Computed values

InGaO3 (Cm)
functional: GGA-PBEsol
harmonic average of the effective mass of holes over crystal directions: 1.894 m₀

Ag$_2$Au$_3$Cl$_4$Br (R3m, no. 160)
functional: GGA-PBE
crystallographic density D$_x$: 6.084 g/cm3
nearest-neighbor distance averaged over all atoms: 2.572 angstrom
a: 4.270 angstrom
c-axis lattice parameter: 53.32 angstrom
⟨d⟩ from the Au site to its 4 NNs: 2.711 angstrom

La$_4$LuSc$_3$O$_{12}$ (P$\bar{1}$, no. 2)
functional: GGA-PBEsol
effective mass of electrons: 1.35 m₀

Pd$_4$Se (P$\bar{4}$2$_1$c, no. 114), (001) in-plane biaxial strain of +1%
functional: r²SCAN
near-Fermi-level density of states (DOS, window half-width ≈ 0.2 eV): 0.470 states/eV per atom
strain energy: 1.353 meV/atom
average in-plane stress (tensile positive): 1.410 GPa

PbNaO$_2$ (P4/mmm, no. 123)
functional: GGA-PBE
C$_{13}$: 33.73 GPa
C$_{33}$: 270.9 GPa
C$_{44}$: 46.04 GPa

In$_2$Al$_2$AsPSb$_2$ (Pmm2, no. 25), uniaxial [100] strain of -4.5%
functional: PBE0
remark: doubtful: the run may have ended in a false, metastable or unconverged electronic or spin state
calculated min. direct gap: 0.508 eV

ordered Mo$_{0.5}$W$_{0.5}$N (P4/mmm, no. 123)
functional: SevenNet-l3i5 (machine-learned potential)
C$_{11}$: 289.9 GPa
C$_{12}$: 476.1 GPa
C$_{13}$: 263.9 GPa
C$_{33}$: 428.5 GPa
C$_{44}$: -92.43 GPa

LaH$_2$F (P6/mmm, no. 191), uniaxial [11$\bar{2}$0] strain of +2%
functional: GGA-PBEsol
mean lateral strain ε$_{lat}$: -0.301 %

cinnabar (HgS) (P3221), -2.25% biaxial strain in the (10-10) plane
functional: PBE+D3(BJ)
remark: without LO-TO splitting
top zone-centre optical mode: 321 cm-1
experiment: unstrained HgS (P3121): highest zone-centre phonon 342 cm⁻¹ (Raman and infrared spectroscopy)

Cu6AlSn (Pmm2), +3% uniaxial strain along [001], other dimensions held
functional: SevenNet-0 (machine-learned potential)
strain energy: 4.852 meV/atom
uniaxial stress (tension positive): 3.719 GPa

InGaNAs (R3m, no. 160)
functional: GGA-PBEsol
calculated VBM–CBM gap: 0.0 eV

Pb$_3$Si$_3$N$_8$ (P$\bar{6}$, no. 174)
functional: LAK
calculated VBM–CBM gap: 0.5 eV

molybdenum(IV) telluride, two-dimensional structure
functional: SevenNet-0+D3(BJ) (machine-learned potential)
remark: without LO-TO splitting
top zone-centre optical mode: 250 cm-1

ordered Pd$_2$Ge$_{0.75}$Si$_{0.25}$ (P$\bar{6}$m2, no. 187)
functional: GGA-PBEsol
near-Fermi-level density of states (DOS, window half-width ≈ 0.4 eV): 0.454 states/eV per atom

LaLuAl2O6 (R3), +0.5% biaxial strain in the (0001) plane
functional: GGA-PBE
a: 5.359 angstrom
c-axis lattice parameter: 13.10 angstrom
crystallographic density D$_x$: 7.092 g/cm3
nearest-neighbor distance averaged over all atoms: 1.993 angstrom
smallest first-neighbour distance of aluminum: 1.906 angstrom
maximum first-shell Al–neighbour separation r$_{max}$: 1.965 angstrom

monoclinic tungstia (P2$_1$/c, no. 14)
functional: HSE06@PBE
calculated min. direct gap: 2.794 eV
experiment: smallest direct gap 3.5 eV (direct optical gap, photoelectrochemical)

CuGaO2 (P4mm)
functional: PBE+D3(BJ)
remark: doubtful
c-axis lattice parameter: 3.147 angstrom

Ga$_4$Al$_4$P$_3$As$_5$ (Pm, no. 6), uniaxial [010] strain of -1.6%
functional: GGA-PBEsol
calculated min. direct gap: 1.016 eV

YScAlN$_3$ (C2/m, no. 12)
functional: GGA-PBEsol
crystallographic density D$_x$: 4.918 g/cm3
nearest-neighbor distance averaged over all atoms: 2.146 angstrom
a: 5.574 angstrom
b-axis lattice constant: 9.494 angstrom
c-axis lattice parameter: 5.554 angstrom
conventional unit-cell parameter β: 111.2 degrees

Sr2MnO4 (I4/mmm), -1% uniaxial strain along [110]
functional: GGA-PBEsol
net spin moment: 0.0 μB/atom

tungsten(IV) selenide (P6$_3$/mmc, no. 194), using the WS$_2$ cell parameters
functional: rVV10
effective mass of electrons: 0.36 m₀

Zr2CN (R-3m)
functional: WC
remark: doubtful: it includes the strain energy of another functional's geometry
formation energy per atom: -1.5 eV per atom

MoGeSi (I4mm, no. 107), (001) in-plane biaxial strain of +2.4%
functional: RPBE
remark: doubtful: the average over energy may be far from the value at the Fermi level itself, and can even change the other way
near-Fermi-level density of states (DOS, window half-width ≈ 0.2 eV): 0.132 states/eV per atom

neodymium oxyselenide (P$\bar{3}$m1, no. 164), (0001) in-plane biaxial strain of +2%
functional: GGA-PBE
largest local magnetic moment (spin contribution): 2.828 μ_B
average in-plane stress (tensile positive): 3.312 GPa
near-Fermi-level density of states (DOS, window half-width ≈ 0.2 eV): 2.294 states/eV per atom
spin polarisation of the electronic states near the Fermi level: 100 %

PbZnSSe (P3m1, no. 156)
functional: MACE-MPA-0 (machine-learned potential)
cell volume per atom: 28 Å^3/atom

pyrophanite (manganese metatitanate)
functional: r²SCAN
cell volume per atom: 11 Å^3/atom
experiment: volume 10.89 Å³/atom (diffraction)

HfTaNbN$_3$ (Imm2, no. 44), uniaxial [001] strain of +1.2%
functional: GGA-PBE
maximum first-shell N–neighbour separation r$_{max}$: 2.403 angstrom
mean lateral strain ε$_{lat}$: -0.345 %

ZrPtS$_4$ (P2/m, no. 10), (100) biaxial strain, ε$_∥$ = -3%, ε$_⊥$ = 0
functional: HSE06@PBE
calculated VBM–CBM gap: 0.9 eV

B2 RuAl (Pm-3m), -1.2% biaxial strain in the (001) plane
functional: MACE-MPA-0 (machine-learned potential)
remark: without LO-TO splitting
top zone-centre optical mode: 303 cm-1

Co3C (Pnma)
functional: PET-OMat-S (machine-learned potential)
cell volume per atom: 9 Å^3/atom

Co$_2$IrPd$_2$Si$_5$ (P4mm, no. 99)
functional: AM05
near-Fermi-level density of states (DOS, window half-width ≈ 0.2 eV): 0.586 states/eV per atom

barium metasilicate (Amm2, no. 38), (001) in-plane biaxial strain of -1%
functional: RPBE
cell volume per atom: 14 Å^3/atom